PrCrO3 (Pm-3m): theory against experiment

Lattice constant a: calculated: PBEsol 3.797 Å | experiment: 3.89 Å (diffraction)
Volume: calculated: PBEsol 10.95 Å³/atom | experiment: 11.77 Å³/atom (diffraction)